DFT results

rhombohedral LuCo3 [R-3m] was studied in r2SCAN, where its formation enthalpy equals -0.2 eV atom⁻¹. Within PBE, chalcopyrite AgFeSe2 [I-42d] is found to have a formation enthalpy of -0.2 eV atom⁻¹. half-Heusler TiPtSn [F-43m] was studied in optB88-vdW, where its formation enthalpy equals -0.8 eV atom⁻¹. Within r2SCAN0, cubic Hf3N4 [I-43d] is found to have a formation enthalpy of -1.8 eV atom⁻¹. BaZnF4 [Cmc21] was studied in BLYP, where its formation enthalpy equals -3.2 eV atom⁻¹. Within optB88-vdW, Na2SiO3 [Cmc21] is found to have a formation enthalpy of -2.5 eV atom⁻¹. Experiment gives it a formation enthalpy of -1518 kJ/mol, or -2.622 eV/atom (orthorhombic, 298 K). monoclinic GaBr3 [P21/c] was studied in revPBE+D3, where its formation enthalpy equals -0.8 eV atom⁻¹. Measurements on GaBr3 (phase not stated) find a formation enthalpy of -386.6 kJ/mol, or -1.002 eV/atom (298 K). Rb3Sb2Br9 [P-3m1] was studied in HSE06, corrected for spin-orbit coupling, where its formation enthalpy equals -1.2 eV atom⁻¹. rock-salt NdN was studied in r2SCANh, where its formation enthalpy equals -1.6 eV atom⁻¹. In the lab, NdN (Fm-3m) shows a formation enthalpy of -73 kcal/mol (NaCl type). rhombohedral Li2BeF4 [R-3] was studied in BLYP, where its formation enthalpy equals -3.3 eV atom⁻¹. In the lab, Li2BeF4 (R-3) shows a formation enthalpy of -2274 kJ/mol (298 K). YAg2 [I4/mmm] was studied in vdW-DF-cx, where its formation enthalpy equals -0.4 eV atom⁻¹. When YAg2 (I4/mmm) is measured, the formation enthalpy is -79.8 kJ/mol (high-temperature direct synthesis calorimetry). orthorhombic CaZrO3 was studied in BEEF-vdW, where its formation enthalpy equals -3.4 eV atom⁻¹. Measurements on it find a formation enthalpy of -1767 kJ/mol (298 K, Kubaschewski's thermochemical tables).